DFT results

## LuInSe2 (R3m)
PET-OMat-S (machine-learned potential) results
incompressibility: 38 GPa

## CdHgZnS3 (Imm2)
PBEsol results
incompressibility: 66 GPa

## Ba3GeSn2O9 (P-3m1)
PBEsol results
incompressibility: 155 GPa

## ordered Mg0.2Zn0.8S (I-4)
LDA results
incompressibility: 86 GPa

## TaAsO5 (P4/n)
SevenNet-0 (machine-learned potential) results
incompressibility: 67 GPa

## BeGa2SiN4 (I-42m)
PBEsol results
incompressibility: 206 GPa

## Sc2S2Se (Immm)
rev-vdW-DF2 results
incompressibility: 58 GPa

## zinc diphosphide (ZnP2) (Pna21)
HSEsol+SOC results
incompressibility: 80 GPa
experiment: ZnP2 (P41212): bulk modulus 63.6 GPa (single crystal, ultrasonic velocities)